Simulation summary

| formula | space group | case | theory | result | measured |
|---|---|---|---|---|---|
| Au3Ag | P-3m1 | - | PBEsol | ρ 17.16 g/cc; ⟨dNN⟩ 2.862 Å; unit-cell edge length a 2.862 Å; c 9.528 Å; mean bond length between the Au site and its 12 nearest neighbours 2.885 Å | - |
| KSnSb | P63mc | - | PBEsol | ρ 4.317 g/cc; ⟨dNN⟩ 3.107 Å; unit-cell edge length a 4.369 Å; c 13.01 Å; mean bond length between the Sb site and its 3 nearest neighbours 2.899 Å | a = 4.352, c = 13.14 Å (298 K, powder XRD) |
| Rh2LaSi2 | I4/mmm | - | PBEsol | ρ 7.773 g/cc; ⟨dNN⟩ 2.555 Å; unit-cell edge length a 4.093 Å; c 10.22 Å; mean bond length between the Rh site and its 4 nearest neighbours 2.400 Å | - |
| ordered In0.5Al0.5P | P3m1 | - | PBEsol | ρ 3.709 g/cc; ⟨dNN⟩ 2.412 Å; unit-cell edge length a 3.999 Å; c 6.586 Å; mean bond length between the In site and its 4 nearest neighbours 2.511 Å | - |
| antifluorite K2S | - | - | PBEsol | ρ 1.850 g/cc; ⟨dNN⟩ 3.180 Å; unit-cell edge length a 7.343 Å; mean bond length between the S site and its 8 nearest neighbours 3.180 Å | density 1.74 g/cm³, a = 7.391 Å (antifluorite) |
| perovskite MgKH3 | - | - | PBEsol | ρ 1.756 g/cc; ⟨dNN⟩ 2.152 Å; unit-cell edge length a 3.975 Å; mean bond length between the H site and its 2 nearest neighbours 1.987 Å | a = 4.01 Å (perovskite) |
| AlLi2Ti | Fm-3m | - | PBEsol | ρ 2.546 g/cc; ⟨dNN⟩ 2.659 Å; unit-cell edge length a 6.140 Å; mean bond length between the Li site and its 8 nearest neighbours 2.659 Å | - |
| ordered AlSb0.5P0.5 | P-4m2 | - | PBEsol | ρ 3.510 g/cc; ⟨dNN⟩ 2.470 Å; average bond length from Sb to its 4 closest atoms 2.611 Å; average bond length from P to its 4 closest atoms 2.423 Å | - |
| Ru2P | Fm-3m | - | PBEsol | ρ 9.372 g/cc; ⟨dNN⟩ 2.376 Å; unit-cell edge length a 5.487 Å; mean bond length between the Ru site and its 4 nearest neighbours 2.376 Å | Ru2P (Pnma): density 9.855 g/cm³ (x-ray) |
| Mo3Ta | Pm-3m | - | r2SCAN | ρ 11.74 g/cc; ⟨dNN⟩ 2.862 Å; unit-cell edge length a 4.048 Å; mean bond length between the Mo site and its 12 nearest neighbours 2.862 Å | - |
| Cd2HgS3 | P3m1 | - | PBEsol | ρ 5.763 g/cc; ⟨dNN⟩ 2.531 Å; unit-cell edge length a 4.141 Å; c 10.12 Å; mean bond length between the Hg site and its 4 nearest neighbours 2.544 Å | - |
| ordered KO3Br0.5Cl0.5 | R3m | - | r2SCAN | ρ 2.925 g/cc; ⟨dNN⟩ 1.843 Å; unit-cell edge length a 5.863 Å; average bond length from Cl to its 3 closest atoms 1.497 Å | - |
| stishovite (SiO2) | P4_2/mnm | - | PBEsol | ρ 4.228 g/cc; ⟨dNN⟩ 1.768 Å; unit-cell edge length a 4.194 Å; c 2.683 Å; shortest interatomic distance involving Si 1.768 Å | density 4.287 g/cm³ (stishovite), a = 4.18 Å (stishovite, 296 K, X-ray diffraction) |
| IrSe2 | P4_2/mnm | - | r2SCAN | ρ 9.309 g/cc; ⟨dNN⟩ 2.462 Å; unit-cell edge length a 5.658 Å; c 3.902 Å; mean bond length between the Se site and its 3 nearest neighbours 2.477 Å | - |
| ZnTe | F-43m | - | PBEsol | ρ 5.736 g/cc; ⟨dNN⟩ 2.628 Å; unit-cell edge length a 6.068 Å; mean bond length between the Te site and its 4 nearest neighbours 2.628 Å | density 5.7 g/cm³ (300 K), a = 6.101 Å (zincblende, 298 K) |
| Pb2BaAs2 | P-3m1 | - | PBEsol | ρ 7.364 g/cc; ⟨dNN⟩ 2.971 Å; unit-cell edge length a 5.169 Å; c 6.837 Å; mean bond length between the Pb site and its 4 nearest neighbours 3.004 Å | - |
| Na | Im-3m | +0.5% (110) biaxial strain | PBEsol | ρ 1.047 g/cc; εzz (z normal to the (110) plane) -0.618 % | unstrained Na (bcc, Im-3m): density 0.9712 g/cm³ (293 K) |
| AlTa | P-3m1 | - | PBEsol | ρ 10.19 g/cc; ⟨dNN⟩ 2.812 Å; unit-cell edge length a 2.899 Å; c 9.311 Å; mean bond length between the Ta site and its 12 nearest neighbours 2.911 Å | - |
| MgPd2Ca2 | Immm | - | PBEsol | ρ 4.772 g/cc; ⟨dNN⟩ 2.815 Å; unit-cell edge length a 4.305 Å; lattice constant b 5.829 Å; c 8.800 Å; mean bond length between the Mg site and its 4 nearest neighbours 2.650 Å | - |
| Hf4CN3 | Pm-3m | - | PBEsol | ρ 13.82 g/cc; ⟨dNN⟩ 2.260 Å; unit-cell edge length a 4.519 Å; average bond length from C to its 6 closest atoms 2.260 Å; average bond length from N to its 6 closest atoms 2.260 Å | - |
| LiZr | Pm-3m | - | PBEsol | ρ 4.448 g/cc; ⟨dNN⟩ 2.877 Å; unit-cell edge length a 3.322 Å; mean bond length between the Li site and its 8 nearest neighbours 2.877 Å | - |
| HfSeTe | R3m | - | PBE+D3(BJ) | ρ 7.954 g/cc; ⟨dNN⟩ 2.751 Å; unit-cell edge length a 3.735 Å; c 19.96 Å; mean bond length between the Hf site and its 6 nearest neighbours 2.788 Å | - |
| CaNi2As2 | I4/mmm | - | PBEsol | ρ 6.356 g/cc; ⟨dNN⟩ 2.493 Å; unit-cell edge length a 4.036 Å; c 9.856 Å; mean bond length between the Ca site and its 16 nearest neighbours 3.159 Å | a = 4.053, c = 9.9 Å |
| fluorite-type Ga2Au | - | ε_[001] = +1.5%, uniaxial | PBEsol | ρ 9.890 g/cc; ⟨dNN⟩ 2.638 Å; shortest Ga–neighbor distance in the first coordination shell 2.638 Å; maximum first-shell Ga–neighbour separation r_max 2.638 Å; mean ε_trans -0.618 % | - |